First-principles data

compound  space group  theory  remark  formation energy [eV/atom]  observed
ZrTiAg  P4/mmm, No. 123  r2SCAN meta-GGA  -  -0.05  -
YScAl₄  F4̄3m, No. 216  HSE06 hybrid DFT  -  -0.56  -
CsBa₂TaO₅  Immm, No. 71  r2SCAN meta-GGA  -  -2.92  -
Zn₅S₂SeTe₂  R3m, No. 160  r²SCAN+D3(BJ)-ATM  -  -0.73  -
SrAgSb  P6₃/mmc, No. 194  mBEEF  -  -0.88  -
ordered PbS₀.₇₅Te₀.₂₅  R3m, No. 160  HSE06 hybrid DFT  -  -0.37  -
PbSn₃Se₄  Cmmm, No. 65  SG4  -  -0.48  -
luzonite-type In₀.₇₅Ga₀.₂₅As  P4̄3m, No. 215  DFT (PBEsol)  -  -0.21  -
Hf₂Ti₂C  P3̄m1, No. 164  r2SCAN meta-GGA  -  -0.38  -
Be₂Cd₃S₃Se₂  R3m, No. 160  AM05  doubtful: it includes the strain energy of another functional's geometry  -0.55  -
ordered Ga₀.₈Al₀.₂As  I4̄, No. 82  optB86b-vdW  doubtful: it includes the strain energy of another functional's geometry  -0.35  -
MoNi3  Pm-3n  r2SCAN meta-GGA  -  0.00  -
VGeAs  I4mm, No. 107  HSE06 hybrid DFT  doubtful: the run may have ended in a false, metastable or unconverged electronic or spin state  -0.22  -
In₃Ge₂Bi₂  C2/m, No. 12  DFT (PBEsol)  -  0.12  -
MgBr₂  R3̄m, No. 166  RPA@r²SCAN  -  -1.88  MgBr2 (P-3m1): formation enthalpy -524.2 kJ/mol (powder, 298 K, solution calorimetry)
CaPdAgSi₂  I4̄m2, No. 119  r2SCAN meta-GGA  -  -0.53  -